According to rSCAN, cubic germanium selenide has a volume of 22 Å³ per atom. Experimentally, GeSe (Pnma) has a volume of 22.57 Å³/atom (diffraction).

According to LDA, tantalum ditelluride (P6$_{3}$/mmc) has a volume of 25 Å³ per atom. Measurements on TaTe2 (C2/m) find a volume of 26.32 Å³/atom (diffraction).

At the PBEsol level, wurtzite aluminum nitride (P6$_{3}$mc) (at 5 GPa) shows a volume of 10 Å³ per atom. In experiments on AlN (P63mc) at ambient pressure, the volume is 10.43 Å³/atom (diffraction).

At the r2SCAN level, AlGa$_{2}$InSb$_{4}$ (Pmm2) shows a volume of 31 Å³ per atom.

At the PET-MAD-S 1.6 (machine-learned potential) level, GaAlScN$_{3}$ (C2/c) shows a volume of 10 Å³ per atom.

According to MACE-MPA-0 (machine-learned potential), γ-magnesium silver antimonide (biaxially strained by -1.2% in the (001) plane) has a volume of 24 Å³ per atom. Experiment gives unstrained MgAgSb (I-4c2) a volume of 22.27 Å³/atom (diffraction).

At the r2SCAN level, ordered Ba0.5Ca0.5SnO3 (P4/mmm, tetragonal) shows a volume of 14 Å³ per atom.

At the WC level, Al$_{6}$As$_{5}$Sb (Cm) shows a volume of 24 Å³ per atom.

According to PET-OMat-S (machine-learned potential), CuCo$_{2}$ (I4/mcm) has a volume of 12 Å³ per atom.

According to GFN1-xTB (tight binding), ordered In$_{0.75}$Al$_{0.25}$N (C2/m) has a volume of 13 Å³ per atom.

At the GFN1-xTB (tight binding) level, Al4Ga3P5As2 (R3m) shows a volume of 22 Å³ per atom.

At the PBE+D3 level, Ca$_{2}$AsCl (P3m1) (biaxially strained by +1.5% in the (0001) plane) shows a volume of 30 Å³ per atom.

At the PET-OMat-S (machine-learned potential) level, TaHfN (Pm) shows a volume of 14 Å³ per atom.

According to PBEsol, MgSnO$_{2}$ (P2$_{1}$/m) (biaxially strained by -1% in the (001) plane) has a volume of 16 Å³ per atom.

At the PBE level, GaSc$_{3}$Cu$_{2}$O$_{8}$ (R$\bar{3}$m) (biaxially strained by -3% in the (11$\bar{2}$0) plane) shows a volume of 11 Å³ per atom.

According to PBEsol, ordered Ge$_{0.5}$Si$_{0.5}$O$_{2}$ (Cmmm) (biaxially strained by +2% in the (001) plane) has a volume of 9 Å³ per atom.

At the MACE-MPA-0 (machine-learned potential) level, Ga6O (R-3m) shows a volume of 21 Å³ per atom.

At the PBE level, ScBN$_{2}$ (R$\bar{3}$m) shows a volume of 8 Å³ per atom.

According to r2SCAN, ordered Mg$_{0.25}$Zn$_{0.75}$O (Pmm2) (-1.6% uniaxial deformation along [100]) has a volume of 12 Å³ per atom.

According to r2SCAN, Ti2Si3C5 (R3m) (-2.4% biaxial strain in the (0001) plane) has a volume of 11 Å³ per atom.

According to PET-MAD-S 1.6+D3(BJ) (machine-learned potential), lithium nitrate (R3m) has a volume of 11 Å³ per atom.

According to PBE+D3, copper(I) selenide (R$\bar{3}$m) has a volume of 20 Å³ per atom. When Cu2Se (F-43m) is measured, the volume is 16.60 Å³/atom (diffraction).

At the PBE level, tricalcium tungstate (P2$_{1}$/c) shows a volume of 13 Å³ per atom. As measured, it has a volume of 12.91 Å³/atom (diffraction).

According to PET-OMAD-S (machine-learned potential), TiZrBa$_{2}$O$_{6}$ (Fm$\bar{3}$m) (-1.5% uniaxial deformation along [110]) has a volume of 13 Å³ per atom.